{"formula": "monoclinic lithium manganese dioxide", "sg": "C2/m", "xc": "DFT (r2SCAN)", "remark": "not the ground state", "largest spin moment on one atom [μB]": 3.419, "measured": "LiMnO2 (Pmmn): ordered moment = 3.69 μB (for Mn, at 11 K, by neutron diffraction, on a powder)"}
{"formula": "AgCuSn4", "sg": "P4/mmm", "xc": "MACE-MPA-0 (machine-learned potential)", "elastic constant C44 [GPa]": 5.76, "Poisson's ratio (Hill average)": 0.415, "longitudinal speed of sound in a polycrystal [km/s]": 3.148, "transverse speed of sound in a polycrystal [km/s]": 1.201, "elastic Debye temperature [K]": 138.7}
{"formula": "PdF4", "sg": "Fdd2", "case": "+0.8% biaxial strain in the (001) plane", "xc": "DFT (PBEsol)", "remark": "without LO-TO splitting", "highest zone-center phonon frequency [cm⁻¹]": 659}
{"formula": "L12 VRh3", "case": "uniaxial strain ∥ [111]: +1.5%, transverse dimensions constant", "xc": "HSE12", "density of states within about 0.2 eV of the Fermi level [states/eV per atom]": 0.345, "mean Fermi velocity [10⁵ m/s]": 6.893, "energy relative to the unstrained cell [meV/atom]": 5.395, "uniaxial stress, positive in tension [GPa]": 8.606}
{"formula": "MgP3", "sg": "R-3m", "xc": "optPBE-vdW", "density of states within about 0.2 eV of the Fermi level [states/eV per atom]": 0.343}
{"formula": "cubic perovskite calcium ferrate(IV)", "sg": "Pm-3m", "xc": "DFT (PBEsol)", "net magnetic moment [μB per atom]": 0.67}
{"formula": "Cs2CdSe2", "sg": "Ibam", "xc": "hybrid DFT (HSE06)", "theoretical band gap [eV]": 2.84}
{"formula": "Sr2GeSe4", "sg": "Ama2", "xc": "DFT (r2SCAN)", "longest distance from Se to its first shell of neighbours [Å]": 2.379}
{"formula": "CsAlBiH", "sg": "P3m1", "xc": "PET-MAD-S 1.6 (machine-learned potential)", "formation energy [eV per atom]": -0.39}
{"formula": "Ga6N2PAs3", "sg": "P3m1", "xc": "SOGGA11-X", "theoretical band gap [eV]": 1.02}
{"formula": "Rb2PdAsP", "sg": "P21/m", "xc": "DFT (PBEsol)", "remark": "doubtful", "mean electron effective mass [electron masses]": 0.61}
{"formula": "Nb", "sg": "Im-3m", "case": "-0.75% uniaxial strain along [001]", "xc": "DFT (r2SCAN)", "density [g/cm³]": 8.588, "mean distance to the nearest neighbour [Å]": 2.858, "shortest distance from Nb to its first shell of neighbours [Å]": 2.858, "longest distance from Nb to its first shell of neighbours [Å]": 2.858, "mean transverse strain [%]": 0.268, "measured": "unstrained Nb (cubic, Im-3m): density = 8.57 g/cm³ (298 K)"}
{"formula": "NbAgCo3Ni", "sg": "R3m", "case": "+0.75% biaxial strain in the (0001) plane", "xc": "CHGNet 0.3.0 (machine-learned potential)", "volume [Å³ per atom]": 13.0}
{"formula": "Zr5Ru", "sg": "Cmmm", "case": "in the unit cell of Nb5Ru", "xc": "hybrid DFT (HSE06)", "density of states within about 0.2 eV of the Fermi level [states/eV per atom]": 0.746}
{"formula": "Cu2NbAs2", "sg": "P-3m1", "xc": "SG4", "formation energy [eV per atom]": -0.11}
{"formula": "SrCaRh2Sn2", "sg": "Imma", "xc": "AM05", "remark": "doubtful: it includes the strain energy of another functional's geometry", "formation energy [eV per atom]": -0.63}
{"formula": "Ca2ZnAl6", "sg": "C2/m", "xc": "hybrid DFT (HSE06)", "formation energy [eV per atom]": -0.20}
{"formula": "HfGe", "sg": "P6_3/mmc", "case": "initialized in the wurtzite phase", "xc": "RPA@r2SCAN", "formation energy [eV per atom]": -0.20}
{"formula": "Cu2GeO3", "sg": "Imm2", "xc": "DFT (r2SCAN)", "density of states within about 0.2 eV of the Fermi level [states/eV per atom]": 0.096}
{"formula": "tetragonal barium lead oxide", "case": "(100) biaxial strain, ε = +2%", "xc": "optPBE-vdW", "volume [Å³ per atom]": 16.8, "measured": "unstrained BaPbO3 (C2/m): volume = 15.47 Å³/atom (diffraction)"}
{"formula": "Cu2HgGeS2Te2", "sg": "C2", "xc": "DFT (r2SCAN)", "volume [Å³ per atom]": 24.0}
{"formula": "LaThN2I", "sg": "P2_1/m", "case": "at 3 gigapascals", "xc": "MACE-MPA-0 (machine-learned potential)", "volume [Å³ per atom]": 24.5}
{"formula": "Pd3Se2", "sg": "R32", "case": "at 10 gigapascals", "xc": "MACE-MPA-0 (machine-learned potential)", "remark": "without LO-TO splitting", "highest zone-center phonon frequency [cm⁻¹]": 198}
{"formula": "half-Heusler MnCoTe", "xc": "PET-OMat-S (machine-learned potential)", "lowest optical phonon at the zone centre (negative if imaginary) [cm⁻¹]": 177.2}
{"formula": "BaVNiP2", "sg": "I-4m2", "case": "(110) biaxial strain, ε_∥ = +1.6%, ε_⊥ = 0", "xc": "vdW-DF-cx", "theoretical band gap [eV]": 0.00}
{"formula": "HfMoN", "sg": "P4/nmm", "xc": "DFT (PBEsol)", "bulk modulus [GPa]": 272}
{"formula": "BaSrCu3O5", "sg": "Amm2", "case": "(001) biaxial strain, ε = -1%", "xc": "DFT (PBEsol)", "density of states within about 0.2 eV of the Fermi level [states/eV per atom]": 0.325, "energy relative to the unstrained cell [meV/atom]": 1.420, "mean in-plane stress, positive in tension [GPa]": -1.602}
{"formula": "Lu2CrO6", "sg": "I-42m", "case": "+1.5% shear strain between [110] and [001]", "xc": "PET-MAD-S 1.6 (machine-learned potential)", "energy relative to the unstrained cell [meV/atom]": 0.174, "shear stress [GPa]": 0.280}
{"formula": "Ru2CuAl3", "sg": "Cmmm", "xc": "DFT (PBEsol)", "remark": "without LO-TO splitting", "highest zone-center phonon frequency [cm⁻¹]": 391}
{"formula": "Ce3CoSn", "sg": "Pm-3m", "xc": "DFT (PBEsol)", "density [g/cm³]": 7.732, "mean distance to the nearest neighbour [Å]": 2.732, "lattice constant a [Å]": 5.045, "mean distance from the Ce site to its 2 nearest neighbours [Å]": 2.523}
{"formula": "Y3AlAs4", "sg": "R3m", "xc": "SevenNet-0 (machine-learned potential)", "volume [Å³ per atom]": 31.6}
{"formula": "KAgH2F4", "sg": "I422", "xc": "hybrid DFT (HSE06)", "volume [Å³ per atom]": 12.7}